Simulation summary

Cr2FeAl [No. 216] by optB86b-vdW (remark: doubtful) -> computed VBM–CBM gap 0.00 eV
Ti3Rh3Pt3Cu2Pd [P-1] by HSE06 -> computed VBM–CBM gap 0.00 eV
FrMnBr3 [No. 194] by LDA+U+SOC (remark: not the ground state) -> computed VBM–CBM gap 2.62 eV
rock-salt NbC [Fm-3m] by LDA -> computed VBM–CBM gap 0.00 eV; vs lab value: band gap 0 eV (a metal, no gap)
γ-manganese dioxide [No. 12] by PBEsol (remark: not the ground state) -> computed VBM–CBM gap 0.24 eV; vs lab value: MnO2 (P42/mnm): band gap 0.26 eV (powder)
Ti2Au2AlIn [No. 38] by PBEsol -> computed VBM–CBM gap 0.00 eV
Mg4Ga2N [No. 141] by HSE12 -> computed VBM–CBM gap 0.00 eV
Ti5CrRh4 [No. 123] by HSE06 -> computed VBM–CBM gap 0.00 eV
CaLaPd4Ga2 [No. 187], (11-20) facet, film thickness 4.4 Å by HSE06 -> computed VBM–CBM gap 0.00 eV
Al2SnTe [I-42d] by r2SCAN -> computed VBM–CBM gap 1.39 eV
BeHg3S4 [No. 121], (1 0 0) facet, film thickness 11.2 Å by HSE06 -> computed VBM–CBM gap 1.67 eV
Sn2BiSbSe5 [No. 8], (0 1 0) facet, film thickness 11.7 Å by HSE06 -> computed VBM–CBM gap 1.28 eV
L21 TiPd2Sn, (1 1 0) facet, film thickness 9.0 Å by HSE06 -> computed VBM–CBM gap 0.00 eV
ScNiCu [No. 63], (1 0 0) facet, film thickness 5.9 Å by HSEsol -> computed VBM–CBM gap 0.00 eV
Mg2CdO3 [No. 9] by r2SCAN+D3(BJ)-ATM -> computed VBM–CBM gap 2.26 eV
BeHg4S2Se3 [No. 44] by r2SCAN -> computed VBM–CBM gap 0.00 eV
LiZrRhSn [No. 216], (1 1 0) facet, film thickness 9.0 Å by LDA -> computed VBM–CBM gap 0.00 eV
CaIrSn [P4/nmm], (100) surface, 4.4 Å film by TASK -> computed VBM–CBM gap 0.00 eV
BaScAuS3 [No. 11], (0 1 0) facet, film thickness 9.8 Å by HISS -> computed VBM–CBM gap 2.37 eV
Mg3Pd4Al2 [No. 164], (0001) facet, film thickness 8.4 Å by HSE03 -> computed VBM–CBM gap 0.00 eV
TaCo6Al [No. 123] by PBEsol -> computed VBM–CBM gap 0.00 eV
Ag2SnSTe2 [Cmc21] by HSE06 -> computed VBM–CBM gap 0.68 eV
Ti5Cu3 [No. 229] by r2SCAN -> computed VBM–CBM gap 0.00 eV
Y4HfN5 [No. 87], (1 1 0) facet, film thickness 16.0 Å by HSE12s -> computed VBM–CBM gap 0.00 eV
Cu2GeS3 (copper germanium sulfide) [No. 36], (0 1 0) facet, film thickness 9.6 Å by HSE06 -> computed VBM–CBM gap 1.84 eV; vs lab value: bulk Cu2GeS3 (Cc): band gap 1.59 eV (exciton photoluminescence)
Pd3Te2Se2 [No. 8] by rVV10 -> computed VBM–CBM gap 0.00 eV
La6P5S [No. 12], (0 1 0) facet, film thickness 18.9 Å by HSE06 -> computed VBM–CBM gap 0.00 eV
TlTaSe3 [No. 62], (0 0 1) facet, film thickness 14.7 Å by HISS -> computed VBM–CBM gap 1.19 eV
Hf2TiAl3 [No. 194] by PBEsol -> computed VBM–CBM gap 0.00 eV
AgBO2 (silver metaborate) [No. 122] by GW (G0W0@r2SCAN) -> computed VBM–CBM gap 2.88 eV
SnZnGe2O6 [C2/c], (010) surface, 10.2 Å film by HSE06 -> computed VBM–CBM gap 3.11 eV
BaNiSi [No. 64], (0 0 1) facet, film thickness 7.5 Å by HSE06 -> computed VBM–CBM gap 0.00 eV